DFT results

Formula & Symmetry & expt. & Theory & Average volume per atom [Å³/atom] \\
\hline
AgCu$_3$TiTe$_4$ & P$\bar{4}$3m, #215 & - & r2SCANh & 25.7 \\
OsRh$_{15}$Ge$_8$ & Pm, #6 & - & LDA & 13.4 \\
Ti$_2$AlB$_6$ & C2/m, #12 & - & r²SCAN & 8.5 \\
Sr$_2$CoRuO$_6$ & P4/mbm, #127 & - & r²SCAN & 11.8 \\
BeAl$_2$Si$_{34}$C$_{36}$ & Cm, #8 & - & r²SCAN & 10.3 \\
NiIrAsSe$_3$ & Pc, #7 & - & r²SCAN & 18.0 \\
KBa$_7$Sc$_4$Nb$_4$O$_{24}$ & P$\bar{4}$3m, #215 & - & r²SCAN & 13.9 \\
InBF4 & Pnma & volume 16.09 Å³/atom (diffraction) & r2SCAN+rVV10 & 14.8 \\
Co$_4$AlGe$_3$ & R3, #146 & - & r²SCAN & 12.1 \\
K$_2$CdGeSe$_4$ & I$\bar{4}$2m, #121 & - & r2SCAN+rVV10 & 26.9 \\
Ti2Fe2CoAl & P3m1 & - & r²SCAN & 12.2 \\
GdYGaHf$_3$N$_3$ & C2/m, #12 & - & r²SCAN & 15.8 \\
CrB-type ThIr & - & - & r²SCAN & 23.4 \\
LaCoAl & Pnma & - & r²SCAN & 19.3 \\
Sr4AgAsSeS2 & P63/mmc & - & HSE & 27.6 \\
SrNdCu$_4$ & C2/m, #12 & - & r²SCAN & 20.7 \\
Cs$_2$InAlF$_6$ & Fm$\bar{3}$m, #225 & - & HSE & 18.8 \\
Ti2W3N5 & Ama2 & - & GGA-PBEsol & 9.7 \\
Cr9Si2O15(CH3)2(BO3) & P-1 & - & r2SCAN+U+rVV10 & 11.6 \\
GaIrV$_2$O$_8$ & Pnnm, #58 & - & r2SCAN+U & 11.9 \\
MgCdTe$_2$ & P$\bar{4}$m2, #115 & - & r2SCAN+rVV10 & 31.4 \\
Rb$_2$W$_2$O$_7$ (rubidium ditungstate) & P$\bar{1}$, #2 & - & r²SCAN & 17.6 \\
Sc$_7$Hg$_4$B$_{12}$ & P$\bar{3}$m1, #164 & - & r²SCAN & 12.7 \\
Ni$_5$As$_5$Te$_3$ & C2/m, #12 & - & r²SCAN & 20.2 \\
Hg$_3$W$_8$S$_{16}$ & P$\bar{3}$m1, #164 & - & r²SCAN & 21.2 \\
Ba11As4Se5 & Cc & - & r²SCAN & 36.4 \\
Sr$_5$O$_2$(AsO$_4$)$_2$ & P2$_1$, #4 & - & HSEsol & 15.9 \\
CaYZn17 & R3m & - & r²SCAN & 15.6 \\
Be$_2$BPN$_4$ & I$\bar{4}$, #82 & - & r2SCANh & 7.2 \\
La5RhTe4 & R-3m & - & r2SCAN+rVV10 & 32.3 \\
Cu(HSO4)2 & P21/c & - & r2SCAN+U+rVV10 & 10.7 \\
CsLa$_2$YTe$_4$ & R$\bar{3}$m, #166 & - & r2SCAN+rVV10 & 36.5 \\